Computed values

| Formula | Symmetry | Case | Functional | Calculated bandgap [eV] | lab value |
|---|---|---|---|---|---|
| CrIr$_{4}$ | - | (110) film, approximately 8 Å thick, {210} in cubic notation | HSE06 | 0.0 | - |
| CaLaZn | I4mm | (110) surface, 7.6 Å film | r²SCAN+SOC | 0.0 | - |
| hexagonal MgAu$_{2}$Ga(10$\bar{1}$0) | P6$_{3}$/mmc | film thickness 11.4 Å | HSE06 | 0.0 | - |
| RbK3Ga4H4 | Pm | - | HSE06 | 0.0 | - |
| NbRh | - | (001) film, approximately 11 Å thick | HSE06 | 0.0 | - |
| tetragonal AgCu$_{4}$Zn$_{5}$ | P4/mmm | - | optB88-vdW | 0.0 | - |
| VPt | P4/mmm | (110) surface, 13.2 Å film | LDA (VWN) | 0.0 | - |
| monoclinic BaY$_{2}$S$_{3}$ | C2/m | - | GGA-PBEsol | 0.0 | - |
| orthorhombic ordered In$_{0.8}$Ga$_{0.2}$Te$_{0.8}$Se$_{0.2}$(100) | Imm2 | film thickness 8.5 Å | BEEF-vdW | 0.0 | - |
| orthorhombic CdHg$_{2}$Se$_{2}$Te(110) | Cmc2$_{1}$ | film thickness 13.2 Å | r²SCAN | 0.9 | - |
| hexagonal CoIn$_{8}$(10$\bar{1}$0) | P$\bar{6}$2m | film thickness 6.7 Å | HSE06 | 0.0 | - |
| rhombohedral CoCl$_{3}$ | R$\bar{3}$ | sheet, N = 3 layers | HSE12s | 3.7 | - |
| MgHfZn | - | (100) film, approximately 8 Å thick | HSE12s | 0.0 | - |
| cubic Ti$_{3}$Ru(110) | Fm$\bar{3}$m | film thickness 6.6 Å | HSE06 | 0.0 | - |
| tetragonal Ti$_{2}$Pd$_{2}$GaBi(110) | I$\bar{4}$2d | film thickness 4.3 Å | PBEsol+DMFT | 0.0 | - |
| monoclinic PtNi$_{3}$Ge$_{4}$ | Pm | - | LAK | 0.0 | - |
| Al5Si | P-62m | (10-10) surface, 8.4 Å film | HSE06 | 0.0 | - |
| TiSiC2 | P3m1 | (11-20) surface, 6.5 Å film | GGA-PBEsol | 0.8 | - |
| tetragonal ordered Cd$_{0.2}$Zn$_{0.8}$Te(100) | I$\bar{4}$ | film thickness 14.6 Å | HISS+SOC | 2.2 | - |
| Mg2HgZnTe4 | P3m1 | (11-20) surface, 4.5 Å film | SG4 | 2.4 | - |
| ilmenite-type ZnSnO$_{3}$ | R$\bar{3}$ | - | r²SCAN+D3(BJ)-ATM | 2.2 | optical gap 3.7 eV (at an unstated temperature, by optical absorption) |
| cubic ordered ZrAuAl$_{0.25}$Ga$_{0.75}$ | P$\bar{4}$3m | - | HSE06 | 0.9 | - |
| hexagonal NbCo$_{2}$ | P6$_{3}$/mmc | - | GGA-PBEsol | 0.0 | NbCo2 (MgCu2 type, Fd-3m): band gap 0 eV (a metal, no gap) |
| orthorhombic TaNb$_{2}$Mo$_{3}$(010) | Amm2 | film thickness 6.4 Å | MS-B86bl | 0.0 | - |